WFe (Cmmm)
functional: DFT-PBEsol
net moment: 0.00 μB per atom

RbCaInP2 (P-4m2)
functional: HSE06@PBE
computed band gap: 1.55 eV

antiperovskite Mn3PdN, FM spin arrangement
functional: DFT-PBEsol
energy of formation: -0.27 eV per atom

InS, sheet, +1.6% uniaxial strain in its plane, at right angles to a shortest lattice vector
functional: PBEsol+D3(BJ)
mean electron mass: 0.23 electron masses

VNbO4 (Cmmm), (100) biaxial strain, ε = -1%
functional: MACE-MPA-0 (machine-learned potential)
volume: 11.5 Å³ per atom

NaLaW2Se8 (I-4)
functional: DFT-PBE
computed smallest direct gap: 0.544 eV

LiBi6Se8 (R-3)
functional: vdW-DF-cx
volume: 27.8 Å³ per atom

Ta3Mn2B (P4132)
functional: DFT-PBE
volume: 14.8 Å³ per atom

NaLiNb2O6 (R3)
functional: DFT-PBE
hole mass (harmonic mean over directions): 2.889 m_e

Mn3PtAu2Sb3 (P3m1)
functional: DFT-PBE
net moment: 1.52 μB per atom

TiMoN2 (P-3m1), under an applied pressure of 15 GPa
functional: LAK
remark: doubtful
mean Fermi velocity: 3.809 10⁵ m/s

Si5CGe4 (R3m), (0001) biaxial strain, ε = +3%
functional: SevenNet-0 (machine-learned potential)
volume: 20.2 Å³ per atom

WSnS2Te2 (Imm2)
functional: SevenNet-l3i5 (machine-learned potential)
remark: doubtful: it relaxed to a cell whose proportions differ from the given one's by over 8%
energy of formation: -0.31 eV per atom

β-Si3N4, P63 before optimization
functional: DFT-PBEsol
lowest optical phonon at the zone centre (negative if imaginary): 174.3 cm⁻¹
mean electronic relative permittivity: 4.307
long-wavelength refractive index (mean over directions): 2.075
birefringence (extraordinary less ordinary index): 0.019
observed: electronic permittivity = 4, refractive index = 2.02 (β, single crystal, at 589 nm, in the basal plane, immersion)

GaIn2 (I4/mmm)
functional: PBE+rVV10L
density of states within about 0.2 eV of the Fermi level: 0.411 states/eV per atom

Sc2Ge2Se5 (P-3m1)
functional: PBE0
computed smallest direct gap: 1.919 eV